Simulation summary

crystal & symmetry & system & theory & remark & result & experiment \\
\hline
WSiC2 & P3m1 & (11-20) surface, slab thickness = 7.7 Å & GGA-PBEsol & - & N(E) within ~0.2 eV of EF 0.349 states/eV per atom & - \\
ordered W0.5Mo0.5N & P3m1 & (11-20) surface, slab thickness = 7.3 Å & GGA-PBEsol & - & N(E) within ~0.2 eV of EF 0.467 states/eV per atom & - \\
bcc W & - & (110) surface, slab thickness = 13.4 Å & PW91 & - & N(E) within ~0.2 eV of EF 0.616 states/eV per atom & - \\
Cu2Sb-type MnAlGe & P4/nmm & - & GGA-PBEsol & - & N(E) within ~0.2 eV of EF 0.538 states/eV per atom; spin polarization P close to the Fermi level -52.13 %; maximum local spin moment 1.726 Bohr magnetons & ordered moment = 1.4 μB (powder, for Mn, neutron diffraction) \\
ScMo2Ga4 & I4/mmm & - & GGA-PBE & - & N(E) within ~0.2 eV of EF 0.479 states/eV per atom & - \\
4H-Ag & - & - & WC & - & N(E) within ~0.2 eV of EF 0.280 states/eV per atom; average Fermi velocity 13.53 10⁵ m/s & - \\
ordered CuIn0.5Al1.5 & Fmm2 & (110) surface, slab thickness = 6.5 Å & GGA-PBE & doubtful & N(E) within ~0.2 eV of EF 0.287 states/eV per atom & - \\
Ca2CuO2Cl2 & I4/mmm & (100) surface, slab thickness = 3.8 Å & GGA-PBEsol & - & N(E) within ~0.2 eV of EF 0.205 states/eV per atom & - \\
CaSi2 & - & (11-20)-oriented slab, about 10 Å thick, with lanthanum in place of the outermost calcium & GGA-PBEsol & - & N(E) within ~0.2 eV of EF 0.343 states/eV per atom & - \\
ZrWC2 & P-6m2 & (11-20) surface, slab thickness = 9.1 Å & r²SCAN & - & N(E) within ~0.2 eV of EF 0.533 states/eV per atom & - \\
Ag3In & P-6m2 & (11-20) surface, slab thickness = 7.7 Å & r²SCAN+SOC & doubtful & N(E) within ~0.2 eV of EF 0.279 states/eV per atom & - \\
Ge3C & P-6m2 & - & PBE+D3(BJ) & - & N(E) within ~0.2 eV of EF 0.240 states/eV per atom & - \\